Q: What does PET-OMat-S (machine-learned potential) give for MgIn2As2 [P63/mmc]?
A: The formation energy is -0.3 eV/atom.

Q: What does MACE-MPA-0 (machine-learned potential) give for monoclinic SrCaAuAsO6 [Cm]?
A: The formation energy is -1.8 eV/atom.

Q: What does DFT (PBEsol) give for monoclinic Fr4HgAsP [P2_1/m] (remark: doubtful: it relaxed to a cell whose proportions differ from the given one's by over 8%)?
A: The formation energy is -0.3 eV/atom.

Task: estimate the DFT (r2SCAN) result for tetragonal Nb4MoGe3 [I4/mcm].
Answer: formation energy -0.5 eV/atom

Task: estimate the r2SCAN+rVV10 result for calcium metagermanate wollastonite.
Answer: formation energy -2.6 eV/atom
In the lab, it shows a formation enthalpy of -1280 kJ/mol (298 K, thermochemical tables).

Task: estimate the SevenNet-l3i5 (machine-learned potential) result for Ta2Mo [P4/nmm].
Answer: formation energy -0.1 eV/atom

Q: What does vdW-DF2 give for MgCuP [P63mc] (remark: doubtful: it includes the strain energy of another functional's geometry)?
A: The formation energy is -0.3 eV/atom.

Task: estimate the DFT (r2SCAN) result for orthorhombic GaAl2PAs2 [Immm].
Answer: formation energy -0.2 eV/atom

Task: estimate the SevenNet-l3i5 (machine-learned potential) result for orthorhombic Zn3TeSe2 [I2_12_12_1].
Answer: formation energy -0.5 eV/atom

Q: What does PET-OMAD-S+D3(BJ) (machine-learned potential) give for ScBi2SbTe6 [Pm]?
A: The formation energy is -0.4 eV/atom.

Q: What does DFT-LDA give for monoclinic Ca4IrZn [C2/c]?
A: The formation energy is -0.3 eV/atom.

Q: What does SOGGA give for trigonal ZrNiAuAl [P-3m1] (remark: doubtful: it includes the strain energy of another functional's geometry)?
A: The formation energy is -0.6 eV/atom.

Q: What does vdW-DF-cx give for orthorhombic Hf3Pt2PdZnIn2 [Amm2] (remark: doubtful: it includes the strain energy of another functional's geometry)?
A: The formation energy is -0.7 eV/atom.

Q: What does DFT (r2SCAN) give for monoclinic ordered Ba0.5Sr1.5CuO3 [C2]?
A: The formation energy is -2.3 eV/atom.

Q: What does GAM give for orthorhombic ordered PbS0.6Se0.2Te0.2 [Imm2] (remark: doubtful: it includes the strain energy of another functional's geometry)?
A: The formation energy is -0.4 eV/atom.

Task: estimate the MACE-MPA-0+D3(BJ) (machine-learned potential) result for MgH2OCl2 [Pnma].
Answer: formation energy -1.7 eV/atom
Experimentally, it has a formation enthalpy of -231.15 kcal/mol, or -1.6706 eV/atom.

Q: What does DFT (PBEsol) give for orthorhombic Ba4Al4P4ON [Cmmm]?
A: The formation energy is -1.1 eV/atom.

Q: What does DFT (r2SCAN) give for monoclinic ordered MoSSe0.5Te0.5 [Cm] (remark: doubtful: it includes the strain energy of another functional's geometry)?
A: The formation energy is -0.7 eV/atom.

Q: What does SOGGA give for orthorhombic Ta2W6NbMo [Amm2]?
A: The formation energy is -0.1 eV/atom.

Q: What does DFT (r2SCAN) give for Y4LuP5 [I4/m]?
A: The formation energy is -1.9 eV/atom.

Q: What does BEEF-vdW give for a sheet of HfSTe [P2/m] (1 layer)?
A: The formation energy is -1.1 eV/atom.

Task: estimate the DFT (r2SCAN) result for monoclinic Cd2SiF8 [C2/m].
Answer: formation energy -2.9 eV/atom

Q: What does DFT-LDA give for tetragonal Rh2Pt [I4/mmm] (remark: doubtful: it includes the strain energy of another functional's geometry)?
A: The formation energy is 0.0 eV/atom.

Q: What does PBEsol+D3 give for monoclinic K2Cd2F2Br3Cl [Pm] (remark: doubtful: it includes the strain energy of another functional's geometry)?
A: The formation energy is -1.9 eV/atom.